1. ZrS2 (#14): DFT-PBEsol formation enthalpy -1.6 eV atom⁻¹; vs experimental value: ZrS2 (P-3m1): formation enthalpy -573 kJ/mol, or -1.98 eV/atom (powder, assessed value from the OECD NEA thermochemical review)
2. HfPtS4 (#10), 2D slab, 1 monolayer: PET-MAD-S 1.6+D3(BJ) (machine-learned potential) formation enthalpy -1.0 eV atom⁻¹
3. ordered Hf0.125Zr0.125Ti0.75N (#10): r2SCAN+rVV10 (remark: doubtful: it includes the strain energy of another functional's geometry) formation enthalpy -2.0 eV atom⁻¹
4. Ga10PN5As4 (#6): PET-OMat-S (machine-learned potential) formation enthalpy -0.1 eV atom⁻¹
5. ordered Sc0.5In0.25Ga0.25N (#11): PET-MAD-S 1.6 (machine-learned potential) formation enthalpy -1.1 eV atom⁻¹
6. TiSnSe4 (#12), 2D slab, 1 monolayer: rev-vdW-DF2 formation enthalpy -0.6 eV atom⁻¹
7. Cd3SSe2 (Cmc21): PW91 (remark: doubtful: it includes the strain energy of another functional's geometry) formation enthalpy -0.6 eV atom⁻¹
8. InGaS3 (#161): DFT-PBE formation enthalpy -0.5 eV atom⁻¹
9. ordered Sr0.5Ca0.5Zn2P2 (#12): PET-OMAD-S (machine-learned potential) formation enthalpy -0.7 eV atom⁻¹
10. Ti5RuAl10 (P4mm): DFT-PBEsol formation enthalpy -0.4 eV atom⁻¹
11. Cs2SnGeBr6 (P4/mmm): PET-OMat-S (machine-learned potential) formation enthalpy -1.3 eV atom⁻¹
12. ordered InAs0.25P0.25Sb0.5 (#6): PET-OMat-S+D3(BJ) (machine-learned potential) formation enthalpy -0.1 eV atom⁻¹